According to LDA, a (100)-oriented BaIn2Te4 surface (No. 97) (thickness t = 12.7 Å) has a calculated lowest direct band-gap energy E_dir of 1.228 eV. At the HSE06 level, the (010) surface of Ga3PAs2 (Cmc21) (10.2 Å film) shows a calculated lowest direct band-gap energy E_dir of 1.856 eV. According to PBEsol, MgCdS2 (No. 160) has a calculated lowest direct band-gap energy E_dir of 1.679 eV. According to HSE06, a (100)-oriented In2PSb surface (No. 5) (thickness t = 17.5 Å) has a calculated lowest direct band-gap energy E_dir of 1.168 eV. According to HISS+SOC, a (11-20)-oriented Ga5N2P2Sb surface (No. 160) (thickness t = 7.3 Å) has a calculated lowest direct band-gap energy E_dir of 0.855 eV. At the HSE06 level, the (001) surface of orthorhombic CsO4I (Pnma) (14.4 Å film) shows a calculated lowest direct band-gap energy E_dir of 4.878 eV. At the HISS level, the (100) surface of InGaNSb (Pmn21) (9.6 Å film) shows a calculated lowest direct band-gap energy E_dir of 1.324 eV. According to HSE06, the (010) surface of AgHg2InS4 (Cm) (4.1 Å film) has a calculated lowest direct band-gap energy E_dir of 2.876 eV. According to HSE06, a (110)-oriented GaNbO4 surface (No. 109) (thickness t = 9.3 Å) has a calculated lowest direct band-gap energy E_dir of 4.178 eV. At the r2SCAN level, the (010) surface of AgCdAlTe3 (Cm) (4.4 Å film) shows a calculated lowest direct band-gap energy E_dir of 2.351 eV. At the HISS level, a (010)-oriented MgSiPAs surface (No. 9) (thickness t = 12.4 Å) shows a calculated lowest direct band-gap energy E_dir of 1.944 eV. At the HSE06 level, full-Heusler TiRu2Ge shows a calculated lowest direct band-gap energy E_dir of 0.917 eV. At the HSE12s level, a (010)-oriented Sr2Zn3O5 surface (No. 71) (thickness t = 6.3 Å) shows a calculated lowest direct band-gap energy E_dir of 2.880 eV. According to HSEsol, a free-standing 2D crystal of WMoS4 (No. 7) (1-layer) has a calculated lowest direct band-gap energy E_dir of 2.340 eV and a hole eff. mass (directional harmonic avg.) of 0.433 m_0. When bulk WMoS4 (alloy, P63/mmc) is measured, the smallest direct gap is 1.85 eV (photoluminescence). At the HSE06 level, a (010)-oriented CdHgZn2Te4 surface (No. 8) (thickness t = 6.6 Å) shows a calculated lowest direct band-gap energy E_dir of 2.422 eV. At the HISS+SOC level, LiCdBO3 (No. 2) shows a calculated lowest direct band-gap energy E_dir of 5.196 eV. At the HISS level, the (001) surface of YScN2 (I41/amd) (11.6 Å film) shows a calculated lowest direct band-gap energy E_dir of 1.641 eV. According to HSE06, a (110)-oriented MgHgS2 surface (No. 26) (thickness t = 10.6 Å) has a calculated lowest direct band-gap energy E_dir of 2.634 eV. According to optB88-vdW, a sheet of LaHCl2 (R3m) (3 layers) has a calculated lowest direct band-gap energy E_dir of 4.284 eV. At the HISS level, In2SeS (No. 186) shows a calculated lowest direct band-gap energy E_dir of 1.766 eV and a hole eff. mass (directional harmonic avg.) of 0.340 m_0. At the HSEsol level, a (100)-oriented GaAlSb2 surface (No. 29) (thickness t = 15.0 Å) shows a calculated lowest direct band-gap energy E_dir of 0.759 eV. According to r²SCAN+D3(BJ)+SOC, a (11-20)-oriented BaCa2Br6 surface (No. 162) (thickness t = 11.0 Å) has a calculated lowest direct band-gap energy E_dir of 4.980 eV. At the TM level, a (11-20)-oriented LiN3 surface (No. 166) (thickness t = 6.5 Å) shows a calculated lowest direct band-gap energy E_dir of 3.833 eV. At the HISS level, NaH3O2 (No. 61) shows a calculated lowest direct band-gap energy E_dir of 7.257 eV.